Computed values

At the r2SCAN+rVV10 level, NdTh2Sb3Te [#9] shows a mass density of 8.66 g/cm³ and an energy relative to competing phases of 28 meV/atom.
According to DFT (r2SCAN), TaFe2AlC2 [#194] has a mass density of 8.63 g/cm³, an energy relative to competing phases of 251 meV/atom, an atomisation energy per atom of 6.11 eV per atom and a density of states at the Fermi level of 0.46 per eV per atom.
According to r2SCAN+U, YCu3GaTc3O12 [#148] has a site magnetic moment (max.) of 1.63 μ_B and a magnetization of 0.34 T.
According to DFT (r2SCAN), Na2ZnSn [#63] has an atomic volume of 26.4 Å^3/atom.
According to r2SCAN+DMFT at 600 K with a fixed double counting, paramagnetic, KSr5Ti4V2N12 [#99] (double counting: fixed, bands: r2scan, kelvin: 600) has a maximum persistent local moment μ_loc (one Cartesian component, paramagnetic DMFT) of 0.46 μ_B and a largest DMFT instantaneous on-site magnetic moment (z component) of 1.65 μ_B.
According to r2SCAN+rVV10, Cs2Ag2PaTe4 [C222] has an atomic volume of 38.2 Å^3/atom.
At the hybrid DFT (HSE06) level, silicon dioxide (SiO2) [#36] shows a calculated direct gap Eg^dir of 7.71 eV. Experiment gives SiO2 (P42/mnm) an optical gap of 8.75 eV (single crystal, 290 K, optical absorption threshold).
At the DFT (r2SCAN) level, SrCaMoTe4 [#55] shows a site magnetic moment (max.) of 2.09 μ_B, a magnetization of 0.11 T, an absolute spin polarisation at the Fermi level of 73 % and an energetic preference for ferromagnetism over the lowest-lying alternative ordering of 10 meV per magnetic atom.
According to rev-vdW-DF2, Nb2O2BrF5 [#2] has a mass density of 3.60 g/cm³ and an energy relative to competing phases of 23 meV/atom.
At the DFT (r2SCAN) level, MnFe2Ir [#38] shows a modulus of elasticity in shear of 96 GPa and a Young's modulus E of 247 GPa.
At the DFT (r2SCAN) level, Ga2B [#12] shows a mass density of 5.23 g/cm³, an energy relative to competing phases of 88 meV/atom, an atomisation energy per atom of 3.87 eV per atom and a density of states at the Fermi level of 0.20 per eV per atom.
At the r2SCAN+rVV10 level, PtSn3O5 [#10] shows a net magnetic moment μ of 0.00 μ_B/atom.
According to r2SCAN+rVV10, Mg3AgSb3 [#8] has a mass density of 5.18 g/cm³, an energy relative to competing phases of 25 meV/atom, an atomisation energy per atom of 2.76 eV per atom and a density of states at the Fermi level of 0.08 per eV per atom.
According to DFT (r2SCAN), MnRu2Se5 [#4] has a mass density of 6.99 g/cm³, an energy relative to competing phases of 43 meV/atom and an atomisation energy per atom of 4.14 eV per atom.
According to DFT (r2SCAN), ScFeRu2B2 [#187] has a site magnetic moment (max.) of 3.18 μ_B, a magnetization of 0.00 T, an absolute spin polarisation at the Fermi level of 0.00 % and an energetic preference for ferromagnetism over the lowest-lying alternative ordering of -99 meV per magnetic atom.
According to the RPA on formation and cohesion (on r2SCAN's orbitals), Na2O [Fm-3m] has a RPA energy of formation ΔEf of -1.43 eV per atom and an E_coh (RPA) of 2.92 eV per atom. Experiment gives Na2O (Fm-3m) a formation enthalpy of -99.4 kcal/mol (anti-fluorite, 298 K) and a cohesive energy of 210.3 kcal/mol, or 3.04 eV per atom (experimental atomization energy per formula unit).